Computed values

In experiments on In2Si2O7 (C2/m), the density is 5112 kg/m³ and a = 6.626, b = 8.604, c = 4.707 Å (single crystal, 300 K, single-crystal X-ray diffraction, on the paper's own axes). We ran GGA-PBE on thortveitite-type In₂Si₂O₇ and found that its density ρ is 4.835 g cm⁻³, its average nearest-neighbor distance is 1.733 Å, its a-axis length is 6.720 Å, its b lattice parameter is 8.753 Å, its c is 4.765 Å and its conventional unit cell angle β is 102.9 deg.
When monoclinic Fe1 Nb4 Se8 (C2/m) is calculated with LDA (remark: doubtful: it includes the strain energy of another functional's geometry), the enthalpy of formation is -0.9 eV per atom.
We ran LDA on the (110) facet of Mo (11.2 Å slab) and found that its density of states within about 0.2 eV of the Fermi energy is 0.793 states/eV per atom.
We ran MACE-MPA-0+D3(BJ) (machine-learned potential) on triclinic ordered Cs₀.₅K₀.₅TlO (P1̄) and found that its enthalpy of formation is -1.1 eV per atom.
When a neutral Nb-on-Y antisite in YNbO4 (P21) (24-atom cell) is calculated with GGA-PBE, the avg. 1NN radial relaxation around the defect (+ outward, − inward) is -0.178 Å and the maximum host-atom displacement Δr_max is 0.277 Å.
When an isolated sheet of trigonal Mo1 S1 Se1 (P3̄m1) (3 ML) is calculated with PBE+D3(BJ) (remark: doubtful), the E_vac − E_CBM is 4.2 eV.
We ran GGA-PBE on Va_Si⁰ in monoclinic B2 Mg1 Si2 (P2₁/c) (simulation box of 30 atoms) and found that its density of states within about 0.4 eV of the Fermi energy is 0.299 states/eV per atom.
We ran GGA-PBEsol on Ta_Zr in monoclinic ordered Hf₀.₂Zr₀.₄Ti₀.₄N (C2/m) (x_Ta = 16.7%) and found that its a-axis length is 10.36 Å, its b lattice parameter is 3.117 Å, its c is 7.618 Å, its ⟨d_NN⟩ (dopant site, 6-fold coordination) is 2.197 Å and its per-atom volume change ΔV/V_0 is -0.872 %.
We ran GGA-PBEsol on a (110) thin film of O1 Zn1 (t ≈ 9 Å, outermost Zn atoms replaced with Ni) and found that its average nearest-neighbor distance is 2.014 Å, its thickness t measured between outermost atomic centres is 7.392 Å and its nearest-neighbor distance between a substituted site and the rest of the film is 1.977 Å.
When trigonal Al2 As1 In1 P2 (P3m1) is calculated with GGA-PBEsol, the a-axis length is 4.013 Å, the c is 9.816 Å, the density ρ is 3.707 g cm⁻³, the average nearest-neighbor distance is 2.401 Å and the smallest interatomic separation is 2.353 Å.
Experiment gives AlCu3 (phase not stated) a formation enthalpy of -16.8 kcal/mol, or -0.182 eV/atom (298 K). We ran PET-OMat-S (machine-learned potential) on L12 AlCu₃ and found that its enthalpy of formation is -0.2 eV per atom.
When monoclinic ordered Cd₀.₇₅Zn₀.₂₅Te (Cm) is calculated with GGA-PBEsol, the smallest interatomic separation is 2.646 Å.
When hcp Y (P6₃/mmc) is calculated with SCAN, the density of states within about 0.4 eV of the Fermi energy is 1.579 states/eV per atom.
When an isolated sheet of monoclinic ordered W₀.₅Mo₀.₅S₁.₅Se₀.₅ (Pm) (3 ML) is calculated with optB86b-vdW (remark: doubtful), the ionization potential is 5.8 eV.
We ran GGA-PBE on C substituting for N (next to 6 Nb) in ZrNbN2 (P-3m1) (1 in 16) and found that its a-axis length is 3.090 Å, its c is 11.04 Å, its ⟨d_NN⟩ (dopant site, 6-fold coordination) is 2.240 Å and its per-atom volume change ΔV/V_0 is 0.238 %.
When an isolated sheet of monoclinic Hf1 S4 Sn1 (P2/m) (1 monolayer) is calculated with HSEsol, the E_vac − E_CBM is 6.1 eV.